formula, space group, system, functional, remark, result, measured
TiGe2O6, Pbcn, -, r²SCAN, -, density 5.62 g/cm³; energy above competing phases 30 meV/atom; cohesive energy 5.57 eV/atom, -
AcCo2Si2, I4/mmm, -, r²SCAN, -, density 7.55 g/cm³; energy above competing phases -49 meV/atom; cohesive energy 5.02 eV/atom; states at Fermi level 0.67 per eV per atom, -
normal spinel magnesium gallium oxide, -, -, DD-RSH-CAM with spin-orbit coupling, -, calculated band gap 6.80 eV, -
Y2ScPt2, R-3, -, r²SCAN, -, energy of formation -1.14 eV per atom, -
K12(AsO5)(AsO4)3, P1, -, HSE06, -, calculated least direct gap 4.99 eV; calculated band gap with spin-orbit coupling 4.99 eV, -
Ba2Ta2O7 (001) surface, I4/mmm, -, r2SCAN+rVV10, -, semilocal ionisation energy 3.45 eV; semilocal electron affinity 0.70 eV, -
Co2TiO3(TeO3), P-3, -, r2SCAN+U+rVV10, -, shear modulus 36 GPa; Young's modulus 91 GPa, -
CaMgGa4Te8, P-4, -, r²SCAN, -, volume 34.5 Å³ per atom, -
CaNi3O6, P63/m, -, r2SCAN+U+rVV10, -, energy of formation -1.39 eV per atom, -
Sr3P2O (110) surface, P4/mbm, -, r2SCAN+rVV10, -, surface energy 0.90 J/m², -
RuTaO4, P21212, -, r²SCAN, -, energy of formation -2.19 eV per atom, -
KLaSiO4, P21/c, (011) surface, r²SCAN, "on (011), next to K, La and O", barrier to splitting gaseous H2 in r2SCAN 0.34 eV; barrier to splitting adsorbed H2 in r2SCAN 0.44 eV; transition-state energy for splitting H2 in r2SCAN 0.34 eV, -
In4AsP3 (110) surface, P-43m, -, r2SCAN+rVV10, -, semilocal electron affinity 4.34 eV; semilocal ionisation energy 5.31 eV, -
CaZn(SO4)2, C2/m, -, HSE06, -, calculated least direct gap 7.10 eV; density 3.27 g/cm³; energy above competing phases 24 meV/atom, -
ZrPt, P63/mmc, -, r²SCAN, -, net moment 0.00 μB per atom, -
Li2HfGeO5, P4/nmm, -, r2SCAN+rVV10, -, volume 11.3 Å³ per atom, -
BaZr4N6, P2/c, interstitial He atom, revTPSS, -, change of the cell's net moment with one He atom added 0.00 μB, -
zinc-blende silver monochloride, -, -, HSE06, -, calculated least direct gap 2.68 eV, "AgCl (Fm-3m): smallest direct gap 5.1 eV (roughly, at an unstated temperature, from the absorption edge)"
Rb2Y3BO4N2, R-3m, -, r²SCAN, -, density 4.65 g/cm³; energy above competing phases 35 meV/atom, -
SrSc2Hf4S12, C2/m, -, r²SCAN, -, volume 25.8 Å³ per atom, -
magnesium thioaluminate, P-3m1, -, HSE06+D3, -, calculated band gap 2.97 eV, "MgAl2S4 (Pnma): optical gap 4.33 eV (at 13 K, by optical absorption, on a single crystal)"
CsInTe2, C2/c, substitutional Zn on the In site, "the study of a defect (r2SCAN+rVV10, against HSE06's band edges, with one trapped carrier's self-interaction removed)", -, dopant's formation energy in mid-gap 0.17 eV, -
YTiGe, P4/nmm, -, GGA-PBEsol, -, density 5.70 g/cm³; energy above competing phases -13 meV/atom; states at Fermi level 0.99 per eV per atom, -
CsNaCa2Re2O10, P21/m, -, r²SCAN, -, shear modulus 15 GPa; Young's modulus 36 GPa, -